Task: estimate the phonons alone in PBEsol, at 300 K result for LuTaC2 in R-3m, #166.
Answer: electron mean free path λ (300 K) 14.6 nm

Task: estimate the r2SCAN, for one domain at 0 K result for β-Li3VO4.
Answer: magnitude of the longitudinal piezoelectric coefficient d_33 along c 10.7 pC/N

Q: What does DFT-r2SCAN give for Hf2BeSi in Pmn2_1, #31?
A: The density is 10.09 g/cm3, the decomposition energy ΔE_d (compound minus competing phases) is -10 meV atom⁻¹, the cohesive energy of the solid is 5.99 eV atom⁻¹ and the electronic DOS g(E_F) is 0.44 per eV per atom.

Task: estimate the DFT-r2SCAN result for MgS2 in Pnma, #62.
Answer: density 2.47 g/cm3 and cohesive energy of the solid 3.57 eV atom⁻¹

Q: What does DFT-r2SCAN give for cubic K2SiF6?
A: The static k value is 4.9.

Experiment gives CaCO3 (R-3c) a cohesive energy of 2850 kJ/mol (standard enthalpy of atomisation). Experiment gives CaCO3 (calcite, R-3c) a density of 2.7 g/cm³.
Q: What does DFT-r2SCAN give for CaCO3 in R32, #155?
A: The density is 2.67 g/cm3, the decomposition energy ΔE_d (compound minus competing phases) is 23 meV atom⁻¹ and the cohesive energy of the solid is 6.05 eV atom⁻¹.

Task: estimate the DFT-r2SCAN result for TiNbH4 in P4/mmm, #123.
Answer: r2SCAN electron-phonon resistivity at 300 K in the lowest-resistivity direction 21.08 μΩ·cm, maximum-to-minimum directional resistivity ratio from the r²SCAN functional 1.32, phonon-limited resistivity at 77 K from the Ziman formula (r2SCAN) 3.13 μΩ·cm, phonon-limited temperature coefficient of resistivity α (300 K) 0.391 % per K, Drude mean free time of electrons at 300 K from the r2SCAN functional 12.5 fs and r2SCAN plasma frequency 4.13 eV

Q: What does DFT-r2SCAN give for KTl2GaF6 in Fm-3m?
A: The electronic contribution to the dielectric constant is 2.74, the minimum optical phonon frequency at q = 0 is -67 cm⁻¹ and the highest Γ-point phonon frequency including LO–TO splitting is 550 cm⁻¹.

Task: estimate the r2SCAN+D4 result for Hg2SbF6 in C2/m.
Answer: atomic volume 17.6 A^3/atom

As measured, CrI3 (hexagonal) has a density of 5.32 g/cm³. As measured, CrI3 (phase not stated) has a cohesive energy of 2.39 eV per atom (heats of formation).
Q: What does r2SCAN+rVV10 give for CrI3 in P6_3/mcm, #193?
A: The density is 5.09 g/cm3, the decomposition energy ΔE_d (compound minus competing phases) is 32 meV atom⁻¹ and the cohesive energy of the solid is 2.64 eV atom⁻¹.

Q: What does PBEsol, fully quasi-harmonic give for PrOs2B2 in Fddd, #70?
A: The average linear CTE at 300 K from full quasi-harmonic PBEsol calculations is 4.1 ×10⁻⁶ K⁻¹.

Q: What does r2SCAN+rVV10, averaged at 300 K give for TlGeIBr2 in Cm, #8?
A: The mean hole effective mass m_h* is 0.13 mₑ.

Task: estimate the DFT-r2SCAN result for CsRuPt3P2 in Amm2, #38 (remark: the magnetic order is undecided).
Answer: magnetic moment 0.00 μB per atom

Q: What does DFT-r2SCAN give for TiMoN in P4/nmm?
A: The magnetic moment is 0.00 μB per atom.

In experiments on YInO3 (P63cm), the band gap is 3.8 eV (powder, diffuse reflectance edge).
Q: What does DFT-HSE06 give for YInO3 in Pnma?
A: The calculated E_gap is 4.28 eV.

Task: estimate the DFT-r2SCAN result for NdIrSi3 in I4mm.
Answer: density 7.90 g/cm3, decomposition energy ΔE_d (compound minus competing phases) -39 meV atom⁻¹ and electronic DOS g(E_F) 0.28 per eV per atom

Task: estimate the r2SCAN+rVV10 result for Pd2OCl2 in I4_1/amd, #141.
Answer: ΔE_f -0.63 eV atom⁻¹

Q: What does DFT-r2SCAN give for BaCu2As2 in I4/mmm, #139?
A: The magnetic moment is 0.00 μB per atom.

Q: What does r2SCAN+rVV10 give for MoO3·H2O in P2_1, #4?
A: The magnetic moment is 0.00 μB per atom.

Task: estimate the r2SCAN+rVV10 result for HfSeI in P4_2/mmc, #131.
Answer: hyperbolic bandwidth 1.16 eV, metric chroma (C*) 6, L* colour parameter 60, a* (redness/greenness) -2, b* (yellowness/blueness) -6 and minimum plasma energy over polarizations 1.06 eV

Q: What does DFT-HSE06 give for AlSbCl6 in P6_3, #173?
A: The calculated E_gap is 5.16 eV.

Q: What does DFT-HSE06 give for NaAcO2 in R-3m, #166?
A: The atomic volume is 17.6 A^3/atom.

Q: What does r2SCAN+rVV10 give for Rb2C6H in R-3m, #166?
A: The ΔE_f is -0.10 eV atom⁻¹.

Q: What does r2SCAN+rVV10 give for Cd2As3I in C2/c, #15?
A: The density is 6.00 g/cm3, the decomposition energy ΔE_d (compound minus competing phases) is -17 meV atom⁻¹ and the cohesive energy of the solid is 2.51 eV atom⁻¹.

Q: What does r2SCAN+D4 give for NOF in Pnma?
A: The atomic volume is 14.2 A^3/atom.

Q: What does a learned potential, at 300 K with vibrations, on a structure that the potential relaxed and DFT didn't give for CaPt4Ge12 in Im-3, #204?
A: The vibrationally corrected equilibrium volume at 300 K (machine learning interatomic potential) is 18.94 A^3/atom.

Q: What does Boltzmann equation in r2SCAN give for MgHg(CO3)2 in R-3, #148?
A: The coherence fraction κ_C/(κ_P + κ_C) at 300 K from r2SCAN BTE calculations is 8 %, the average lattice thermal conductivity at 300 K (r2SCAN) is 4.31 W m-1 K-1, the max-to-min anisotropy ratio of the phonon thermal conductivity at 300 K from r²SCAN BTE calculations is 1.31, the minimum principal component of κ_ph(300 K) from the BTE at the r²SCAN level is 3.56 W m-1 K-1 and the mean relative phonon linewidth at 300 K (r2SCAN) is 2.3 %.

Q: What does r2SCAN+rVV10 give for ScSCl in Pmmn?
A: The decomposition energy ΔE_d (compound minus competing phases) is -2 meV atom⁻¹.

Task: estimate the rev-vdW-DF2 result for Lu2NBr2 in R-3m, #166.
Answer: density 8.36 g/cm3, decomposition energy ΔE_d (compound minus competing phases) -6 meV atom⁻¹ and electronic DOS g(E_F) 0.27 per eV per atom

Q: What does r2SCAN+rVV10 give for Ba4Mg21Te5 in P321, #150?
A: The ΔE_f is -0.55 eV atom⁻¹.

In experiments on BiSeBr (Pnma), the optical gap is 1.54 eV (light polarised E perpendicular to c).
Q: What does DFT-HSE06 give for BiSeBr in P3m1, #156?
A: The calculated E_gap is 1.85 eV.

Task: estimate the DFT-r2SCAN result for Pb3V4O13 in P3, #143.
Answer: magnetic moment 0.00 μB per atom